DFT results

compound & symmetry & case & method & smallest direct energy gap from single-shot GW with r²SCAN orbitals and eigenvalues [eV] & energy of the minimum direct gap above E_g in r²SCAN-based G₀W₀ [eV] & lab value \\
\hline
He2MoS2 & P3m1 & - & G₀W₀@r2SCAN & 2.43 & 0.00 & - \\
RhGe3P3 & No. 8 & start: r²SCAN & G₀W₀@r2SCAN & 1.51 & 0.18 & - \\
Hf2GeO6 & C2/c & - & G₀W₀@r2SCAN & 6.22 & 0.09 & - \\
LiAlS2 & Pna21 & start: r²SCAN & G₀W₀@r2SCAN & 6.34 & 0.02 & - \\
PdSc2O2S2 & No. 12 & - & G₀W₀@r2SCAN & 2.02 & 0.21 & - \\
In2TiBr6 & P-31m & start: r²SCAN & G₀W₀@r2SCAN & 1.30 & 0.00 & - \\
CsTaCl6 & No. 216 & start: r²SCAN & G₀W₀@r2SCAN & 5.63 & 0.00 & - \\
NaBiO2 & No. 15 & start: r²SCAN & G₀W₀@r2SCAN & 2.51 & 0.00 & - \\
Hg2As3Cl & No. 15 & start: r²SCAN & G₀W₀@r2SCAN & 2.00 & 0.35 & - \\
xenotime-type LuPO4 & - & - & G₀W₀@r2SCAN & 9.22 & 0.00 & band gap 8.3 eV \\
CsHg2I5 & No. 155 & start: r²SCAN & G₀W₀@r2SCAN & 2.61 & 0.00 & - \\
MgInGaTe4 & No. 82 & start: r²SCAN & G₀W₀@r2SCAN & 2.64 & 0.00 & - \\
GeS & R3m & start: r²SCAN & G₀W₀@r2SCAN & 0.75 & 0.13 & GeS (Pnma): smallest direct gap 1.59 eV (single crystal, 295 K, photoreflectance) \\
ReNCl4 & No. 79 & - & G₀W₀@r2SCAN & 2.37 & 0.13 & - \\
BaGa2GeSe6 & P1 & start: r²SCAN & G₀W₀@r2SCAN & 3.26 & 0.05 & BaGa2GeSe6 (R3): band gap 2.81 eV \\
Cs2KYCl6 & Fm-3m & - & G₀W₀@r2SCAN & 8.38 & 0.00 & - \\
ordered Hf0.5Zr0.5OS & No. 99 & - & G₀W₀@r2SCAN & 2.01 & 0.00 & - \\
RbBr2F & No. 123 & - & G₀W₀@r2SCAN & 4.46 & 0.13 & - \\
ordered CsHg0.5Cd0.5F3 & No. 225 & start: r²SCAN & G₀W₀@r2SCAN & 4.87 & 0.00 & - \\
K2Se3 & No. 36 & - & G₀W₀@r2SCAN & 2.08 & 0.09 & - \\
NaTl2VSe4 & I-42m & start: r²SCAN & G₀W₀@r2SCAN & 2.18 & 0.02 & - \\
beta-Ga2Se3 & No. 9 & - & G₀W₀@r2SCAN & 2.48 & 0.00 & band gap 2.28 eV (optical absorption edge) \\
RbK2Au3As2 & R-3m & start: r²SCAN & G₀W₀@r2SCAN & 1.67 & 0.00 & - \\
half-Heusler LiMgP & F-43m & start: r²SCAN & G₀W₀@r2SCAN & 3.81 & 1.07 & - \\